LDA gives the (111) surface of CeB6 (Pm-3m) (7.1 Å film) an E<sub>vac</sub> − E<sub>F</sub> of 4.44 eV. In the lab, it shows a work function of 3.44 eV (single crystal, (111) face, 300 K, field-emission retarding potential).
LDA gives Mn<sub>3</sub>GaN (Pm-3m) a cell parameter a of 3.689 Å, a volumetric mass density of 8.221 g/cm3, a mean nearest-neighbour distance of 1.997 Å and an average distance between Ga and its 12 nearest neighbours of 2.608 Å. As measured, it has a = 3.885 Å (cubic, 298 K).